compound; space group; theory; K_0 [GPa]; measured
Y3AlO6; Cmc21; r2SCAN; 152; -
TlYSe₄; P4/nbm; r2SCAN; 43; -
Y₆P₅; C2/m; r2SCAN+rVV10; 80; -
Na₅P₃O₁₀·6H₂O; P-1; r2SCAN+rVV10; 38; -
NaAlSi2N4; I-4; r2SCAN; 201; -
Y2Nb2C3; C2/m; r2SCAN; 152; -
Li₂Ni₁₂P₇; P-6; r2SCAN+rVV10; 174; -
barium bromoiodide; Pnma; r2SCAN+rVV10; 30; -
La₃CS₂; Fddd; r2SCAN; 87; -
orthorhombic magnesium silicon nitride; -; r2SCAN; 186; bulk modulus = 184 GPa (powder)
monoclinic SiP2O7; P21/c; r2SCAN+rVV10; 70; -
B1 yttrium monoselenide; -; r2SCAN; 85; bulk modulus = 82 GPa (powder, high-pressure energy-dispersive XRD)
SrLaMgTaO₆; P2₁; r2SCAN; 149; -
Li₂Ni₃F₈; C2/m; r2SCAN+U; 63; -
TiSn₂; Fddd; r2SCAN; 72; -
Zr₂N₂Po; P6₃/mmc; r2SCAN; 127; -
BaBiSe₃; P2₁2₁2₁; r2SCAN; 30; -
Sr₃Mg₃Hg₈; Immm; r2SCAN; 44; -
Y₂SnTe; P4/mmm; r2SCAN+rVV10; 63; -
Ba2YAlTe5; Cmc21; r2SCAN; 30; -
MgHfF6; R-3; r2SCAN; 12; -
ScP3O9; Cc; r2SCAN; 49; -
KCu₂NbSe₄; Ama2; r2SCAN+rVV10; 27; -
BaAl₂O(BO₃)₂; R32; r2SCAN; 96; -
MnFe₂Ga₃; C2/m; r2SCAN; 128; -
Co₇Al₃; P4/mmm; r2SCAN; 191; -
MgCr2O4; Fd-3m; r2SCAN; 188; bulk modulus = 189 GPa (spinel)
RhNbO4; C2/m; r2SCAN; 185; -
Mg₃NiO₄; R-3m; r2SCAN; 178; -
Zr₂₁S₈; I4/m; r2SCAN; 126; -
MgZr₃N; Pm-3m; r2SCAN; 133; -
TiPd₂Al₃; P4/mmm; r2SCAN; 149; -